DFT results

With PBE, we obtain for the (100) surface of Ga2AlAsSb2 (Imm2) (6.4 Å film) an ionization potential of 4.7 eV.
Calculations on Se incorporated on the P sublattice (site 1 of 2) in Cd₂Sn₂AsP₃ (No. 5) (Se doping level: 16.7%) with r²SCAN yield a lattice constant a of 13.34 Å, a lattice constant b of 6.043 Å, a lattice constant c of 6.040 Å, a mean distance from the doped site to its 4 nearest neighbours of 2.740 Å and a change in volume per atom of 3.634 %.
In the lab, bulk Sb2SeTe2 (alloy, R-3m) shows a band gap of 0.24 eV (300 K, infrared transmission). Calculations on a 2D slab of Sb₂SeTe₂ (No. 160) (N = 2 layers) with RPBE+D3(BJ) yield a calculated smallest direct gap of 0.430 eV.
With PBE, we obtain for a (101)-oriented slab of CuO (around 8 angstroms thick, outermost oxygen swapped out for selenium) a net moment of 0.0 μB per atom.